DFT results

| Compound | Symmetry | System | Functional | Remark | Result | experimental value |
|---|---|---|---|---|---|---|
| ZrTiAg | No. 123 | - | EAM (force field) | - | volume per atom 19.6 Å³/atom | - |
| TiMoPtAl3 | No. 38 | - | PET-OMat-S (machine-learned potential) | - | VRH shear modulus G 76.46 GPa; VRH Young's modulus 196.3 GPa; VRH Poisson's ratio 0.284; longitudinal wave speed cL in a polycrystal 5.774 km/s; transverse wave speed cT in a polycrystalline solid 3.172 km/s; ΘD (elastic) 424.1 K | - |
| LaCoGe3 | I4mm | - | r2SCAN | - | volume per atom 18.6 Å³/atom | volume 18.67 Å³/atom (diffraction) |
| NaLiTiTeO6 | No. 146 | - | MACE-MPA-0 (machine-learned potential) | - | C44 15.00 GPa; maximum phonon frequency at Γ (simulation cell) 659.5 1/cm; mixing energy relative to Na2TiTeO6 and Li2TiTeO6 in the R3 structure 1.490 meV atom⁻¹; VRH Poisson's ratio 0.233; longitudinal wave speed cL in a polycrystal 4.777 km/s; transverse wave speed cT in a polycrystalline solid 2.818 km/s | - |
| AgHfPO5 | No. 15 | - | HISS | - | computed Eg 5.54 eV | - |
| antiperovskite Ti3InC | No. 221 | - | N12 | - | computed Eg 0.00 eV | - |
| Cd4SnTe5 | No. 166 | - | PBEsol | - | C33 83.07 GPa; C44 28.57 GPa; VRH Poisson's ratio 0.299; longitudinal wave speed cL in a polycrystal 3.483 km/s; transverse wave speed cT in a polycrystalline solid 1.864 km/s; ΘD (elastic) 204.9 K | - |
| MnCo | No. 51 | - | HSE12 | - | lowest q = 0 optical phonon frequency ν_opt (minus sign if imaginary) 161.5 1/cm | - |
| Si | Ia-3 | - | spline MEAM (force field) | - | volume per atom 17.2 Å³/atom | volume 18.26 Å³/atom (diffraction) |
| In6AlP4As3 | No. 160 | - | HSE06 | - | conduction-band effective mass 0.07 m_0 | - |
| Rb2KTlCl4 | P2/m | - | LDA | - | heat of formation -1.85 eV atom⁻¹ | - |
| Hg3Cd5S8 | R3m | - | HSE06 | - | computed Eg 1.27 eV | - |
| TaVMo2 | C2/m | - | SevenNet-0 (machine-learned potential) | - | heat of formation -0.08 eV atom⁻¹ | - |
| NaAuS2 | C2/m | - | r2SCAN | - | hole effective mass (harmonic mean over directions) 0.358 m_0 | - |
| NaLiCo2O4 | R-3m | 1 + 1 superlattice | EV93 | - | conduction-band effective mass 1.41 m_0 | - |
| Rb2K3AuO2Te | Pmm2 | - | r2SCAN | doubtful | conduction-band effective mass 1.00 m_0 | - |